First-principles data

Sn4SeS3 in Pm (-1.2% biaxial strain in the (010) plane) was studied in HSE06, where its calculated lowest direct band-gap energy E<sub>dir</sub> equals 0.939 eV. Experimentally, SnS0.75Se0.25 (alloy, orthorhombic, Pnma) has a smallest direct gap of 1.2 eV (film, UV-Vis transmission).
Within LMBJ, Cd2Zn4S2TeSe3 in Cm (+2% uniaxial strain along [001]) is found to have a calculated lowest direct band-gap energy E<sub>dir</sub> of 2.046 eV.
Within HSE06, BaSr<sub>2</sub>Ti<sub>3</sub>O<sub>9</sub> in P-3m1, no. 164 is found to have a calculated lowest direct band-gap energy E<sub>dir</sub> of 3.523 eV.
Within vdW-DF-cx, foordite (SnNb<sub>2</sub>O<sub>6</sub>) (ε<sub>biax</sub> = +4.5% in the (001) plane) is found to have a calculated lowest direct band-gap energy E<sub>dir</sub> of 2.023 eV.
LiCd<sub>2</sub>GaTe<sub>4</sub> in I-42m, no. 121 (using the LiCd<sub>2</sub>InTe<sub>4</sub> cell parameters) was studied in mTASK, where its calculated lowest direct band-gap energy E<sub>dir</sub> equals 2.438 eV.
Within TASK, BaTiS<sub>4</sub> in C2/c, no. 15 (ε<sub>biax</sub> = +2% in the (100) plane) is found to have a calculated lowest direct band-gap energy E<sub>dir</sub> of 1.995 eV.
Within HSE06+D3, C<sub>4</sub>H<sub>8</sub>N<sub>2</sub>O<sub>2</sub>Se in P-1, no. 2 ((010)-plane biaxial strain: +1%, cell clamped out of plane) is found to have a calculated lowest direct band-gap energy E<sub>dir</sub> of 3.519 eV and an average in-plane stress (σ<sub>xx</sub> + σ<sub>yy</sub>)/2 (tensile > 0) of 0.301 GPa.
PbGeBr<sub>4</sub> in P2/m, no. 10 was studied in HSE06, where its calculated lowest direct band-gap energy E<sub>dir</sub> equals 3.107 eV and its hole effective mass m<sub>h</sub>* harmonically averaged over directions equals 0.997 mₑ.
Within HSE06, Hg3Zn2Te5 in Cm is found to have a calculated lowest direct band-gap energy E<sub>dir</sub> of 0.784 eV.
Al<sub>2</sub>SeS in Cm, no. 8 was studied in HSE06+D3, where its calculated lowest direct band-gap energy E<sub>dir</sub> equals 3.208 eV, its G<sub>Hill</sub> equals 11.69 GPa, its aggregate Young's modulus Y (VRH) equals 29.06 GPa and its Poisson's ratio (Voigt–Reuss–Hill average) equals 0.243.
BaSiO<sub>3</sub> in P2<sub>1</sub>2<sub>1</sub>2<sub>1</sub>, no. 19 (ε<sub>biax</sub> = -2.4% in the (100) plane) was studied in M05, where its calculated lowest direct band-gap energy E<sub>dir</sub> equals 7.897 eV.
Ga2BN3 in Imm2 (at 10 GPa) was studied in GW (G₀W₀@HSE06), where its calculated lowest direct band-gap energy E<sub>dir</sub> equals 4.928 eV.